Task: estimate the v2-sregTM result for tetragonal WRhNi₂ [P4/mmm] (on the lattice of TaRhNi2).
Answer: calculated band gap 0.00 eV

Q: What does vdW-DF2 give for Ba2AlNbO6 [Fm-3m]?
A: The calculated band gap is 2.89 eV.

Task: estimate the rev-vdW-DF2 result for InTeBr [C2/m] (on the lattice of RhTeBr).
Answer: density of states within about 0.2 eV of the Fermi level 0.173 states/eV per atom

Task: estimate the r2SCAN result for orthorhombic Ba₂AgAuIn [Imm2] (+1.2% uniaxial strain along [010]).
Answer: longest distance from Ag to its first shell of neighbours 2.972 Å and mean transverse strain -0.390 %

Task: estimate the rigid-ion Morse (force field) result for rhombohedral strontium zirconate [R3̄c].
Answer: volume 14.1 Å³ per atom
In experiments on SrZrO3 (Pnma), the volume is 13.79 Å³/atom (diffraction).

Q: What does rVV10 give for triclinic C₈H₆F₄ [P1̄] (remark: doubtful)?
A: The hole mass (harmonic mean over directions) is 5.809 m_e.

Q: What does PET-MAD-S 1.6 (machine-learned potential) give for IrAsTe [Pca21]?
A: The volume is 20.0 Å³ per atom.

Task: estimate the PBEsol result for trigonal V₃NbAl₂N₂ [P3m1] (-1.5% biaxial strain in the (11-20) plane).
Answer: volume 11.8 Å³ per atom

Task: estimate the PBEsol result for tetragonal Ti₁₀Mn₈FeNi [I4/mmm] (remark: without LO-TO splitting).
Answer: highest zone-center phonon frequency 334 cm⁻¹

Q: What does MACE-MPA-0 (machine-learned potential) give for tetragonal Ni₃Ir₄ [I4/mmm]?
A: The formation energy is 0.04 eV per atom.

Task: estimate the PBEsol result for orthorhombic SrSn₂Se₃ [Immm].
Answer: formation energy -0.96 eV per atom

Q: What does GFN1-xTB (tight binding) give for rhombohedral TiV₃C₃ [R3m] (+1.5% biaxial strain in the (0001) plane)?
A: The volume is 9.9 Å³ per atom.